Calculated properties

NaK2I2 (#129) was studied in rev-vdW-DF2, where its calculated band gap Eg equals 0.00 eV.
Within HSE06, Cs4SiTe4 (#215) is found to have a calculated band gap Eg of 2.28 eV.
FeLuC (#131) was studied in GGA-PBEsol, where its calculated band gap Eg equals 0.00 eV.
TaCa2Te4 (#1) was studied in r²SCAN, where its calculated band gap Eg equals 0.00 eV.
Within r²SCAN+rVV10, SnZn4O5 (#29) is found to have a calculated band gap Eg of 0.81 eV.
La2NiInO6 (P21/c) was studied in r²SCAN, where its calculated band gap Eg equals 1.03 eV.
Within HSE06, Cu2FeAlTe4 (P-4m2) is found to have a calculated band gap Eg of 1.02 eV.
WTiMn2O6 (#14) was studied in r²SCAN+U, where its calculated band gap Eg equals 1.16 eV.
Within r²SCAN, Ga2IrO5 (R-3m) is found to have a calculated band gap Eg of 0.00 eV.
BaTiS3 (Pna21) was studied in G0W0 with spin-orbit coupling, where its calculated band gap Eg equals 1.41 eV. Experimentally, BaTiS3 (quasi-1D hexagonal, P63cm) has a band gap of 0.35 eV (polarised infrared transmission).
Within r²SCAN+U, Sr3MnO5 (I4/mmm) is found to have a calculated band gap Eg of 1.34 eV.
CrMnBO4 (#62) was studied in r²SCAN+U, where its calculated band gap Eg equals 2.53 eV.